Simulation summary

rhombohedral Al6 As4 Ga1 N3 (R3m) by WC -> electronic density of states near the Fermi level (within about 0.4 eV) 0.087 states/eV per atom
monoclinic Bi1 Sb1 Te3 (P2/m) by MACE-MPA-0+D3(BJ) (machine-learned potential) -> G_VRH 18.01 GPa, aggregate Young's modulus Y (VRH) 46.68 GPa, ω_max(Γ) of the simulation cell 167.6 cm-1, E_mix (ref. Sb2Te3 and Bi2Te3, both R-3m) 2.250 meV atom⁻¹, Poisson's ratio (Voigt–Reuss–Hill average) 0.296
monoclinic Na2 Sb1 Te4 Y1 (P2/m) by r2SCAN meta-GGA -> volumetric mass density 4.999 g cm⁻³, average distance from each atom to its closest neighbor 3.128 angstrom, lattice parameter along the a axis 7.697 angstrom, b lattice parameter 4.417 angstrom, c lattice constant 7.915 angstrom, conventional unit cell angle β 108.7 degrees
tetragonal In2 N4 Sc1 Y1 (P4/mmm), +3.6% biaxial strain in the (001) plane by DFT-LDA (remark: without LO-TO splitting) -> highest phonon wavenumber at q = 0 (without LO–TO splitting) 552 cm-1
hexagonal Bi1 Ca1 (P6_3/mmc), +1.6% biaxial strain in the (0001) plane by DFT-LDA -> electronic density of states near the Fermi level (within about 0.2 eV) 0.334 states/eV per atom, average band velocity magnitude at EF 7.588 10⁵ m/s, mean biaxial stress (tension positive) 1.352 GPa
hexagonal Mo1 Pt3 (P6_3/mmc) by MACE-MPA-0 (machine-learned potential) -> lowest q = 0 optical phonon frequency ν_opt (minus sign if imaginary) 54.76 cm-1
MgHgTe2 (I-42d) by PET-OMAD-S (machine-learned potential) -> lowest q = 0 optical phonon frequency ν_opt (minus sign if imaginary) 12.74 cm-1
monoclinic Ba2 O6 Y1 Zr1 (C2/m), +2.4% biaxial strain in the (001) plane by r2SCAN meta-GGA -> calculated E_gap 0.00 eV
trigonal Ca1 Mg2 N2 O8 (P-3) by r2SCAN meta-GGA (remark: doubtful) -> mh* (harmonic average over directions) 3.520 m_0
orthorhombic In2 S1 Si1 Te2 (Fmm2) by r2SCAN meta-GGA -> electronic density of states near the Fermi level (within about 0.4 eV) 0.411 states/eV per atom
Cu6Ga2N (Fm-3m) by DFT (PBEsol) (remark: doubtful: two programs disagree under PBEsol; without LO-TO splitting) -> highest phonon wavenumber at q = 0 (without LO–TO splitting) 470 cm-1
Ge2BiSbSe5 (Cm) by SevenNet-0 (machine-learned potential) -> ΔEf -0.26 eV per atom
orthorhombic Mg3 Mo1 P4 (Pmn2_1), -1% uniaxial strain along [100] by PET-OMAD-S (machine-learned potential) -> average volume per atom 23.4 Å³ per atom
monoclinic As3 Cd3 S2 Sc3 Se1 (Cm) by DFT-LDA -> average volume per atom 26.1 Å³ per atom
cubic Ge1 Si7 (P-43m), +2.4% uniaxial strain along [111], other dimensions held by r2SCAN meta-GGA -> average distance from each atom to its closest neighbor 2.374 angstrom, minimum first-shell distance around Si 2.370 angstrom, largest Si–ligand distance in the first coordination shell 2.429 angstrom
orthorhombic Cu3 Pt1 (Cmmm) by PET-MAD-S 1.6 (machine-learned potential) -> ΔEf -0.13 eV per atom [measured: Cu3 Pt1 (Pm-3m): formation enthalpy = -43.19 kJ/mol (powder, direct synthesis calorimetry)]